{"formula": "ScHfTi2Sb2", "sg": "I4mm", "xc": "LDA", "DOS within ~0.4 eV of E_F [states/eV per atom]": 0.871}
{"formula": "YAgZn", "sg": "P-6m2", "case": "on the lattice of YAgAl", "xc": "HSEsol+SOC", "DOS within ~0.4 eV of E_F [states/eV per atom]": 0.576}
{"formula": "titanium tungsten molybdenum silicide TiWMo2Si8", "sg": "P4/mmm, no. 123", "xc": "PBEsol", "DOS within ~0.4 eV of E_F [states/eV per atom]": 0.234, "Voigt–Reuss–Hill shear modulus [GPa]": 168.0, "Young's modulus E in the Hill approximation [GPa]": 394.6, "C11 [GPa]": 350.6, "C12 [GPa]": 143.5, "C13 [GPa]": 96.19}
{"formula": "WAl", "sg": "P-1", "case": "on the lattice of WPt", "xc": "PBEsol", "DOS within ~0.4 eV of E_F [states/eV per atom]": 0.497, "polarization-averaged intraband plasma energy [eV]": 6.390, "directionally averaged resistivity–mean free path product [10⁻¹⁶ Ω m²]": 8.852}
{"formula": "intermetallic Pt2CuAl3", "sg": "P4/mmm, no. 123", "xc": "HISS", "DOS within ~0.4 eV of E_F [states/eV per atom]": 0.224}
{"formula": "InGa2N2Sb", "sg": "Cm, no. 8", "xc": "PBEsol", "remark": "doubtful", "DOS within ~0.4 eV of E_F [states/eV per atom]": 0.171}
{"formula": "Y2CoRh2Ge", "sg": "C2/m", "xc": "LDA", "DOS within ~0.4 eV of E_F [states/eV per atom]": 0.754}
{"formula": "MoCu2", "sg": "Cmcm", "case": "on the lattice of TiCu2", "xc": "rev-vdW-DF2", "DOS within ~0.4 eV of E_F [states/eV per atom]": 0.843}
{"formula": "Ti3Fe2In", "sg": "P4/mmm", "xc": "N12", "DOS within ~0.4 eV of E_F [states/eV per atom]": 0.745}
{"formula": "Ag2P2O7", "sg": "C2/m, no. 12", "xc": "N12", "DOS within ~0.4 eV of E_F [states/eV per atom]": 0.323}
{"formula": "yttrium tantalum arsenide YTaAs", "sg": "I4/mmm, no. 139", "xc": "r²SCAN", "remark": "doubtful", "DOS within ~0.4 eV of E_F [states/eV per atom]": 0.552}
{"formula": "MnPdNi10", "sg": "C2/m", "xc": "r²SCAN", "DOS within ~0.4 eV of E_F [states/eV per atom]": 0.941, "spin polarisation in the vicinity of the Fermi level [%]": -69.26, "largest atomic spin magnetic moment [μB]": 3.709}
{"formula": "intermetallic Mg6TiNb2Pb3", "sg": "C2/m, no. 12", "xc": "HSE06", "DOS within ~0.4 eV of E_F [states/eV per atom]": 0.411, "energy relative to the composition-weighted average of Mg2TiPb and Mg2NbPb in their P4/mmm forms [meV/atom]": -3.647}
{"formula": "GeSe2", "sg": "P-3m1", "xc": "LDA", "remark": "doubtful", "DOS within ~0.4 eV of E_F [states/eV per atom]": 0.353}
{"formula": "Sn11C", "sg": "P3m1", "xc": "LDA", "DOS within ~0.4 eV of E_F [states/eV per atom]": 0.234}
{"formula": "intermetallic Ca6MgCd3In2", "sg": "I4mm, no. 107", "xc": "PBEsol+D3(BJ)", "DOS within ~0.4 eV of E_F [states/eV per atom]": 0.619}
{"formula": "intermetallic RhAl5", "sg": "I4/mcm, no. 140", "xc": "PBEsol", "DOS within ~0.4 eV of E_F [states/eV per atom]": 0.338}
{"formula": "barium platinum tin silicide BaPtSn2Si", "sg": "I4mm, no. 107", "xc": "optB86b-vdW", "DOS within ~0.4 eV of E_F [states/eV per atom]": 0.326, "energy relative to the composition-weighted average of BaPtSn3 and BaPtSi3 in their I4mm forms [meV/atom]": 19.04}
{"formula": "AlB2-type MnB2", "sg": "P6/mmm, no. 191", "case": "+1.5% uniaxial strain along [1-100]", "xc": "HSE06", "DOS within ~0.4 eV of E_F [states/eV per atom]": 0.086, "maximum phonon frequency at Γ (simulation cell) [cm^-1]": 922.9, "largest atomic spin magnetic moment [μB]": 3.637, "energy relative to the unstrained structure [meV/atom]": 2.700, "applied uniaxial stress (σ > 0 for tension) [GPa]": 7.036, "experiment": "unstrained MnB2 (P6/mmm): ordered moment = 2.6 μB (powder, for Mn, neutron diffraction)"}
{"formula": "Ca2Mn4N2AsP", "sg": "Amm2, no. 38", "xc": "LDA", "remark": "not the ground state", "DOS within ~0.4 eV of E_F [states/eV per atom]": 0.639, "spin polarisation in the vicinity of the Fermi level [%]": -21.43, "largest atomic spin magnetic moment [μB]": 1.476}
{"formula": "intermetallic Pt2SnPb", "sg": "P-6m2, no. 187", "xc": "WC", "DOS within ~0.4 eV of E_F [states/eV per atom]": 0.433, "maximum phonon frequency at Γ (simulation cell) [cm^-1]": 183.8}
{"formula": "BaCuAgVS4", "sg": "C2", "xc": "PBEsol", "DOS within ~0.4 eV of E_F [states/eV per atom]": 0.336, "spin polarisation in the vicinity of the Fermi level [%]": 87.20, "maximum phonon frequency at Γ (simulation cell) [cm^-1]": 418.2, "largest atomic spin magnetic moment [μB]": 0.909}
{"formula": "HfMnCu3Zn", "sg": "R3m", "xc": "HSE06", "remark": "not the ground state", "DOS within ~0.4 eV of E_F [states/eV per atom]": 0.410, "spin polarisation in the vicinity of the Fermi level [%]": -65.45, "maximum phonon frequency at Γ (simulation cell) [cm^-1]": 330.4, "largest atomic spin magnetic moment [μB]": 4.165}
{"formula": "tungsten zirconium titanium nitride W3ZrTi2N6", "sg": "P4/mmm, no. 123", "xc": "r²SCAN+SOC", "DOS within ~0.4 eV of E_F [states/eV per atom]": 0.512}
{"formula": "intermetallic MnCu", "sg": "P4/mmm, no. 123", "xc": "HSE06", "DOS within ~0.4 eV of E_F [states/eV per atom]": 0.278, "largest atomic spin magnetic moment [μB]": 4.411}
{"formula": "CaFe2SiP", "sg": "I4mm, no. 107", "xc": "optB88-vdW", "DOS within ~0.4 eV of E_F [states/eV per atom]": 0.817}
{"formula": "intermetallic V2Ru3In", "sg": "P4/mmm, no. 123", "xc": "r²SCAN+rVV10", "DOS within ~0.4 eV of E_F [states/eV per atom]": 0.937}
{"formula": "WPt5", "sg": "P2/m", "xc": "AM05", "DOS within ~0.4 eV of E_F [states/eV per atom]": 0.908}
{"formula": "intermetallic Ta6AgAu3", "sg": "Amm2, no. 38", "xc": "SOGGA", "DOS within ~0.4 eV of E_F [states/eV per atom]": 0.582, "energy relative to the composition-weighted average of Ta3Au2 and Ta3Ag2 in their I4/mmm forms [meV/atom]": -4.411}
{"formula": "La3YAl8", "sg": "P3m1", "xc": "r²SCAN", "DOS within ~0.4 eV of E_F [states/eV per atom]": 0.560}
{"formula": "copper nickel boride CuNi5B6", "sg": "Cm, no. 8", "xc": "PBEsol", "DOS within ~0.4 eV of E_F [states/eV per atom]": 0.268, "Voigt–Reuss–Hill shear modulus [GPa]": 80.14, "Young's modulus E in the Hill approximation [GPa]": 212.3, "Poisson's ratio (Voigt–Reuss–Hill average)": 0.325, "longitudinal sound speed in the polycrystalline material [km s⁻¹]": 6.785, "v_t (polycrystal) [km s⁻¹]": 3.456}
{"formula": "intermetallic Mo2RuIr5Al4", "sg": "I4/mmm, no. 139", "case": "+1.6% uniaxial strain along [100], other dimensions held", "xc": "BEEF-vdW", "DOS within ~0.4 eV of E_F [states/eV per atom]": 0.333}